Calculated properties

## orthorhombic Ge₂Si₂Ti₃V (space group Pmmm)
GGA-PBEsol results
formation energy: -0.48 eV per atom

## rhombohedral Al₃InO₈Zn₂ (space group R-3m)
GGA-PBE results
formation energy: -2.29 eV per atom

## Sr4SSe3 (space group R-3m), +0.5% uniaxial strain along [11-20]
PET-OMat-S (machine-learned potential) results
energy relative to the unstrained cell: 0.159 meV/atom
uniaxial stress, positive in tension: 0.323 GPa

## rhombohedral N₂PbRu (space group R3m)
rev-vdW-DF2 results
density of states within about 0.2 eV of the Fermi level: 0.636 states/eV per atom
mean Fermi velocity: 2.362 10⁵ m/s

## trigonal Nb₄S₃Se₄Te (space group P3m1)
optB88-vdW results
volume: 22.6 Å³ per atom

## FePt (space group Pm-3m)
r²SCAN results
remark: not the ground state
volume: 14.2 Å³ per atom
experiment: FePt (P4/mmm): volume = 13.80 Å³/atom (diffraction)

## trigonal C₃GeSi₃Sn (space group P3m1)
PET-OMat-S (machine-learned potential) results
formation energy: 0.37 eV per atom

## monoclinic F₁₁FeNaTi₂ (space group C2/m)
PBE+U results
lattice constant a: 8.982 Å
lattice constant b: 6.633 Å
lattice constant c: 7.491 Å
β of the conventional cell: 115.5 °